hybrid DFT (HSE06) gives Ga3AlN4 in P3m1 a calculated lowest direct bandgap of 3.65 eV and a calculated density of 5.45 g/cc. As measured, Ga3AlN4 (alloy, P63mc) has a band gap of 3.95 eV (film, 106 nm, 300 K, spectroscopic ellipsometry). DFT (r2SCAN) gives Sc2W in No. 129 (remark: the magnetic order is undecided) a total magnetic moment per atom of 0.53 μB/atom. r2SCAN+rVV10 predicts that NiGaTe2 in No. 156 has a heat of formation of -0.30 eV/atom. r2SCAN+U predicts that SrCu3O4 in Pm-3n has a calculated density of 6.20 g/cc. DFT (r2SCAN) gives CuPN2 in No. 122 a calculated density of 5.32 g/cc, a ΔE vs. competing phases of 16 meV per atom and a cohesive energy (E_coh) of 4.48 eV/atom. r2SCAN+U predicts that Cu3VO3 in No. 194 has a calculated band gap of 0.00 eV. DFT (r2SCAN) predicts that copper thiogallate in No. 140 has a cell volume per atom of 17.7 Å3/atom. Measurements on CuGaS2 (I-42d) find a volume of 18.75 Å³/atom (diffraction). DFT (r2SCAN) predicts that Zn2WO5 in No. 2 has a calculated band gap of 3.14 eV. revTPSS predicts that L12 Fe3Al in Pm-3m has a highest magnetic moment on any atom of 2.37 Bohr magnetons, a saturation magnetization of 1.72 T, a magnitude of the spin polarisation P at the Fermi energy of 36 % and an energy of the lowest non-ferromagnetic order relative to the ferromagnetic state of 96 meV per magnetic atom. In experiments on Fe3Al (Fm-3m), the ordered moment is 1.46 μB (for Fe, Fe II site, average) and the saturation magnetisation is 1.4 T. HSE06 fit to orders gives Co3MnO4 in Pmn21 (transition: Curie) a Curie–Weiss temperature ΘCW from a spin-model fit to HSE06 energies of magnetic orders of -564 K. DD-r2SCANH with spin-orbit coupling predicts that LuYMgSnO6 in No. 4 has a DD-r2SCANH minimum direct gap minus fundamental gap of 0.00 eV. r2SCAN+rVV10 predicts that Cr2IrSe5 in No. 6 has a cell volume per atom of 19.6 Å3/atom.